Simulation summary

When Pt3Te2 (No. 155) is calculated with PET-OMat-S (machine-learned potential), the bulk elastic modulus is 108 GPa.

Experimentally, Li2CdSnS4 (Pmn21) has a volume of 22.48 Å³/atom (296 K, diffraction). When Li2CdSnS4 (I-42m) is calculated with HSE06 hybrid DFT, the mean atomic volume is 23 Å³ per atom.

When SiGeS2Se2 (No. 4) is calculated with HSE06+D3(BJ), the calculated bandgap energy is 2.9 eV.

We ran WC on CaNbVO6 (No. 8) (remark: doubtful: it includes the strain energy of another functional's geometry) and found that its ΔEf is -2.8 eV/atom.

We ran r2SCAN meta-GGA on Al3PAsSb (No. 21) and found that its me* is 0.25 m_0.

We ran r2SCAN meta-GGA on Y2LuFeO (No. 123) (at 15 gigapascals) and found that its lowest zone-centre optic mode frequency (negative when imaginary) is 87.94 cm^-1.

When CaSnF6 (P312) is calculated with DFT (PBEsol) (remark: without LO-TO splitting), the ω_max(Γ) is 575 cm^-1.

We ran DFT-LDA on CaMgTe2 (No. 123) (remark: doubtful: it includes the strain energy of another functional's geometry) and found that its mixing energy relative to CaTe and MgTe in the Fm-3m structure is 38.98 meV atom⁻¹.

When CaAgCuSi2 (No. 119) (at 4.5 gigapascals) is calculated with r2SCAN+SOC, the N(E) within ~0.2 eV of EF is 0.258 states/eV per atom.

We ran DFT (PBEsol) on BaRhIrAl2 (No. 119) and found that its ΔEf is -0.6 eV/atom.

We ran r2SCAN+rVV10 on MoNi2 (Fd-3m) (on the lattice of NbNi2) and found that its calculated bandgap energy is 0.0 eV.

We ran r2SCAN meta-GGA on ScSbS (No. 129) and found that its mean atomic volume is 23 Å³ per atom.